DFT results

MgZnH3F (Cm, monoclinic) by PET-MAD-S 1.6 (machine-learned potential) -> θD^el 480.5 K
TaNbCN (R3m, rhombohedral), neutral V_N defect, simulation box of 28 atoms by r²SCAN -> D(E) averaged from about 0.4 eV below to about 0.4 eV above EF 0.307 states/eV per atom
TiGeO4 (Cmmm, orthorhombic), (010) surface plane, 9.6 Å thick film by LDA -> EA 7.16 eV
TiNbCu2 (P2/m, monoclinic) by GGA-PBEsol -> unit-cell edge length a 4.790 Å, length of lattice vector b 2.658 Å, lattice parameter c 8.862 Å, crystallographic density Dx 7.884 g/cm^3, mean nearest-neighbour (NN) spacing 2.647 Å, angle between the a and c axes of the conventional cell 90.09 deg
WO3 (tungstic oxide) (R-3c, rhombohedral) by LDA -> volume 12.6 Å3/atom; vs experiment: WO3 (P21/c): volume 13.24 Å³/atom (diffraction)
Ga2AlPAs2 (I-4m2), (100) surface, 7.9 Å film by GGA-PBE -> EA 4.12 eV
Bi8Te3Se3 (C2/m) by GGA-PBE -> volume 34.0 Å3/atom
MgZnGeO4 (Imma), F substituting for O (next to 1 Ge, 1 Mg and 2 Zn), 1 in 16 by LDA (remark: doubtful) -> net magnetic moment of the simulation cell (spin only) 0.077 μ_B, maximum atom-resolved spin moment 0.045 μ_B
TiN (titanium mononitride) by LDA -> formation enthalpy -2.15 eV/atom; vs experiment: formation enthalpy -338 kJ/mol (rock-salt (B1), 293 K)
AsSbSeTe2 (R3m), sheet, 3 layers by PBE+D3(BJ) -> ionisation energy 4.67 eV
Al4AsP3 (P-43m, cubic), neutral As_i defect, simulation box of 32 atoms by r²SCAN (remark: doubtful) -> computed largest energy gap near the Fermi level 0.407 eV
fluorite-type cobalt disilicide (Fm-3m, cubic), (111) surface plane, 18.6 Å thick film by LDA -> E_vac − EF 5.29 eV; vs experiment: CoSi2 (Fm-3m): work function 4.62 eV (polycrystal)
rutile germanium oxide, (001) surface plane, 7.2 Å thick film by GGA-PBEsol -> ionisation energy 7.00 eV
dyscrasite (Ag3Sb) (Pmm2, orthorhombic) by PBE+D3(BJ) -> D(E) averaged from about 0.4 eV below to about 0.4 eV above EF 0.305 states/eV per atom
C11b moly disilicide, (001) surface plane, 3.9 Å thick film by vdW-DF-cx -> E_vac − EF 4.51 eV; vs experiment: MoSi2 (I4/mmm): work function 4.73 eV
alpha-germanium(IV) nitride, neutral V_Ge defect (site 1 of 2), simulation box of 28 atoms by LDA -> net magnetic moment of the simulation cell (spin only) 3.988 μ_B, maximum atom-resolved spin moment 0.699 μ_B
MoO2Br2 (molybdenum dioxydibromide) (Cc, monoclinic), 2D sheet, 2-layer-thick film by vdW-DF2 -> average electron effective mass 0.70 m₀
MgSnCS (R3m, rhombohedral), (11-20) surface plane, 5.7 Å thick film by PBE+D3 (remark: doubtful: it includes the strain energy of another functional's geometry) -> surface energy -0.12 J/m²
AuTlGa (Imma, orthorhombic) by PET-OMAD-S (machine-learned potential) -> volume 20.7 Å3/atom
C15 YIr2 (Fd-3m) by SCAN -> D(E) averaged from about 0.4 eV below to about 0.4 eV above EF 0.771 states/eV per atom
SnSi3 (Fmm2, orthorhombic) by GGA-PBEsol -> volume 24.5 Å3/atom
PbCdTe2 (R-3m, rhombohedral), (11-20) surface plane, 11.2 Å thick film by GGA-PBEsol -> D(E) averaged from about 0.2 eV below to about 0.2 eV above EF 0.108 states/eV per atom
Na3Y3Se5S (Cm, monoclinic) by SevenNet-0 (machine-learned potential) -> Hill-averaged shear modulus GH 20.14 GPa, polycrystalline Young's modulus (Hill) 51.14 GPa, maximum zone-centre phonon frequency ω_max of the modelled cell 223.2 cm⁻¹, NaYS2–NaYSe2 mixing energy (R-3m endmembers as reference) 2.007 meV/atom, VRH Poisson's ratio 0.270, longitudinal sound velocity vl (polycrystalline) 3.937 km s⁻¹
C49 titanium disilicide by LDA (remark: doubtful: it includes the strain energy of another functional's geometry) -> formation enthalpy -0.65 eV/atom; vs experiment: TiSi2 (Fddd): formation enthalpy -42.9 kcal/mol, or -0.62 eV/atom (298 K)